[v2-sregTM] Ir₅Al₄Ge (P4/mmm, no. 123), uniaxially strained by +1% along [110] (remark: doubtful): electronic density of states near the Fermi level (within about 0.2 eV) = 0.333 states/eV per atom
[r2SCAN] RuSn₂ (I4/mcm, no. 140), (100) biaxial strain, ε = +1.6%: electronic density of states near the Fermi level (within about 0.2 eV) = 0.581 states/eV per atom, strain energy = 7.218 meV per atom, average of the two in-plane principal stresses (tension taken as positive) = 3.557 GPa
[rSCAN] L21 NbCo₂Al, (001) biaxial strain, ε = -0.8%: electronic density of states near the Fermi level (within about 0.2 eV) = 0.212 states/eV per atom, Fermi-surface average of vF = 4.453 10⁵ m/s, spin polarisation in the vicinity of the Fermi level = 99.98 %, maximum spin magnetic moment on a single atom = 1.162 μB [measured: unstrained NbCo2Al (Fm-3m): ordered moment 0.67 μB (for Co)]
[TM] Ni₅GeAl (P4/mmm, no. 123): electronic density of states near the Fermi level (within about 0.2 eV) = 0.902 states/eV per atom
[PBEsol] ZrHf₂CN₂ (Imm2, no. 44): electronic density of states near the Fermi level (within about 0.2 eV) = 0.265 states/eV per atom, Hill shear modulus = 182.4 GPa, aggregate Young's modulus Y (VRH) = 445.5 GPa, isotropically averaged Drude plasma energy = 7.074 eV, mean ρ0 × λ over crystal directions = 9.194 10⁻¹⁶ Ω m², νH = 0.221
[r2SCAN] Mg3YAu4 (P4/mmm): electronic density of states near the Fermi level (within about 0.2 eV) = 0.395 states/eV per atom
[HSEsol] alpha-ThSi2-type LaGe2 (I41/amd): electronic density of states near the Fermi level (within about 0.2 eV) = 0.285 states/eV per atom
[mBEEF] Pd₅Zn (P6̄2m, no. 189): electronic density of states near the Fermi level (within about 0.2 eV) = 1.392 states/eV per atom
[OFR2] Li2Zn (Cmcm): electronic density of states near the Fermi level (within about 0.2 eV) = 0.394 states/eV per atom
[PBEsol] Lu3FeSb (Pm-3m): electronic density of states near the Fermi level (within about 0.2 eV) = 0.998 states/eV per atom, Hill shear modulus = 28.44 GPa, aggregate Young's modulus Y (VRH) = 74.38 GPa, νH = 0.308, speed of sound (longitudinal, polycrystalline) = 3.237 km s⁻¹, transverse sound velocity vt of the polycrystalline aggregate = 1.706 km s⁻¹
[PBEsol] Ti₃Ir₂Ga₃ (P6̄2m, no. 189): electronic density of states near the Fermi level (within about 0.2 eV) = 0.428 states/eV per atom, Hill shear modulus = 76.70 GPa, aggregate Young's modulus Y (VRH) = 199.0 GPa, C11 = 249.5 GPa, C12 = 137.4 GPa, C13 = 103.2 GPa
[LDA] Y₃Fe₂Zn (P4/mmm, no. 123): electronic density of states near the Fermi level (within about 0.2 eV) = 1.507 states/eV per atom, spin polarisation in the vicinity of the Fermi level = -53.29 %, maximum spin magnetic moment on a single atom = 1.179 μB
[HSE06] BAl₃SbAs₃ (P3m1, no. 156): electronic density of states near the Fermi level (within about 0.2 eV) = 0.034 states/eV per atom
[HSE06] NbTa2C2 (R-3m), on the lattice of NbV2C2: electronic density of states near the Fermi level (within about 0.2 eV) = 0.197 states/eV per atom
[r2SCAN+SOC] Mo₂AsP (Pmn2₁, no. 31): electronic density of states near the Fermi level (within about 0.2 eV) = 0.485 states/eV per atom
[r2SCAN] HfRhPdAg (Pmmm, no. 47): electronic density of states near the Fermi level (within about 0.2 eV) = 0.180 states/eV per atom, Fermi-surface average of vF = 3.975 10⁵ m/s
[r2SCAN] CaFe2Si2N (I4/mmm): electronic density of states near the Fermi level (within about 0.2 eV) = 0.285 states/eV per atom, spin polarisation in the vicinity of the Fermi level = -16.32 %, maximum spin magnetic moment on a single atom = 1.955 μB
[optB88-vdW] HfTiSe₂Te₂ (P3m1, no. 156): electronic density of states near the Fermi level (within about 0.2 eV) = 0.304 states/eV per atom
[optB88-vdW] TaCu2Al (Fm-3m) (remark: doubtful): electronic density of states near the Fermi level (within about 0.2 eV) = 0.581 states/eV per atom
[vdW-DF2] ZrTaC (P2₁/m, no. 11): electronic density of states near the Fermi level (within about 0.2 eV) = 0.814 states/eV per atom
[HSE06] MgZrZn (P4/nmm, no. 129): electronic density of states near the Fermi level (within about 0.2 eV) = 0.484 states/eV per atom
[PBEsol] TiPtIn (P6₃/mmc, no. 194): electronic density of states near the Fermi level (within about 0.2 eV) = 0.667 states/eV per atom, isotropically averaged Drude plasma energy = 4.905 eV, free-carrier plasma energy in the ab plane = 3.233 eV, bare c-axis plasma frequency ωp,c = 7.161 eV, mean ρ0 × λ over crystal directions = 10.51 10⁻¹⁶ Ω m², basal-plane ρλ = 22.22 10⁻¹⁶ Ω m²
[TM] rutile tungsten dioxide (P4₂/mnm, no. 136), +1% equibiaxial strain in (100), other strain components zero: electronic density of states near the Fermi level (within about 0.2 eV) = 0.267 states/eV per atom, strain energy = 4.014 meV per atom, average of the two in-plane principal stresses (tension taken as positive) = 6.189 GPa
[MS0] Nb₂SiC (P6₃/mmc, no. 194), in the Nb₂GaC lattice: electronic density of states near the Fermi level (within about 0.2 eV) = 0.515 states/eV per atom
[optB88-vdW] Ti₂CoAl₃ (R3̄m, no. 166), at a pressure of 2 GPa: electronic density of states near the Fermi level (within about 0.2 eV) = 1.028 states/eV per atom
[HSE06] SrMgAu2Ga2 (P-3m1): electronic density of states near the Fermi level (within about 0.2 eV) = 0.275 states/eV per atom
[OFR2] D019 Fe₃Sn: electronic density of states near the Fermi level (within about 0.2 eV) = 0.571 states/eV per atom, spin polarisation in the vicinity of the Fermi level = -2.05 %, maximum spin magnetic moment on a single atom = 2.377 μB [measured: ordered moment 2.27 μB (D0_19, for Fe, 77 K)]
[r2SCAN] HfTaAu (P4/nmm): electronic density of states near the Fermi level (within about 0.2 eV) = 0.713 states/eV per atom, isotropically averaged Drude plasma energy = 4.322 eV, free-carrier plasma energy in the ab plane = 4.831 eV, bare c-axis plasma frequency ωp,c = 3.061 eV, mean ρ0 × λ over crystal directions = 11.55 10⁻¹⁶ Ω m², basal-plane ρλ = 9.145 10⁻¹⁶ Ω m²
[LDA] B11 TiAg (P4/nmm, no. 129): electronic density of states near the Fermi level (within about 0.2 eV) = 0.513 states/eV per atom, Fermi-surface average of vF = 3.705 10⁵ m/s
[r2SCAN] IrCd2 (Fm-3m): electronic density of states near the Fermi level (within about 0.2 eV) = 0.417 states/eV per atom, Fermi-surface average of vF = 6.266 10⁵ m/s, Hill shear modulus = 25.00 GPa, aggregate Young's modulus Y (VRH) = 69.47 GPa, C11 = 137.6 GPa, C12 = 87.83 GPa
[PBEsol] Ti₂PtCuAl₄ (Amm2, no. 38): electronic density of states near the Fermi level (within about 0.2 eV) = 0.761 states/eV per atom, Hill shear modulus = 53.15 GPa, aggregate Young's modulus Y (VRH) = 140.9 GPa, νH = 0.325, speed of sound (longitudinal, polycrystalline) = 5.723 km s⁻¹, transverse sound velocity vt of the polycrystalline aggregate = 2.913 km s⁻¹
[optB88-vdW] LaRu₂B₂ (Fddd, no. 70): electronic density of states near the Fermi level (within about 0.2 eV) = 0.439 states/eV per atom